rock-salt scandium arsenide, at 4 GPa / GGA-PBEsol / a-axis lattice constant: 5.339 Å / calculated density: 5.231 g/cm^3 / average nearest-neighbor distance: 2.670 Å / smallest first-neighbour distance of scandium: 2.670 Å / maximum distance from Sc to its first-shell neighbors: 2.670 Å / relative volume variation: -3.907 % [measured: ScAs (rock-salt, Fm-3m) at ambient pressure: a = 5.49 Å]
xenotime YPO4 (I41/amd) / GGA-PBEsol / a-axis lattice constant: 6.893 Å / cell parameter along the c axis: 6.003 Å / calculated density: 4.282 g/cm^3 / average nearest-neighbor distance: 1.675 Å [measured: a = 6.88, c = 6.03 Å (xenotime), density = 4.307 g/cm³ (xenotime, 298 K)]
aluminum / SCAN / V/N: 16.1 Å^3/atom [measured: volume = 16.41 Å³/atom (diffraction)]
TiP-type zirconium monoarsenide / r²SCAN / a-axis lattice constant: 3.831 Å / cell parameter along the c axis: 12.90 Å / calculated density: 6.734 g/cm^3 / average nearest-neighbor distance: 2.707 Å / smallest first-neighbour distance of arsenic: 2.675 Å / maximum distance from As to its first-shell neighbors: 2.801 Å [measured: a = 3.804, c = 12.867 Å (diffraction)]
BaBi3 (Pm-3m) / GGA-PBEsol / V/N: 32.4 Å^3/atom
SrGa4 (No. 69) / GGA-PBEsol / V/N: 20.6 Å^3/atom [measured: SrGa4 (I4/mmm): volume = 21.22 Å³/atom (120 K, diffraction)]
MgGeN2 (P3m1) / GGA-PBEsol / c33: 275.6 GPa / c44: 54.03 GPa / Poisson's ratio (Hill): 0.279 / longitudinal wave speed cL in a polycrystal: 7.329 km s⁻¹ / transverse acoustic velocity vT in polycrystalline form: 4.056 km s⁻¹ / elastic Debye temperature θD: 588.0 K
hexagonal titanium diboride, at 3 GPa / r²SCAN / phonon-limited in-plane resistivity ρab at 300 K: 6.128 μΩ-cm / phonon-limited resistivity along the c axis at 300 K: 7.739 μΩ-cm / total EPC strength λ: 0.125 / conduction-electron mean free path at 300 K: 38.95 nm [measured: TiB2 (P6/mmm) at ambient pressure: resistivity = 6.6 μΩ cm (single crystal, 298 K, four-point ac impedance), resistivity = 6.5 μΩ cm (single crystal, along c, 293 K)]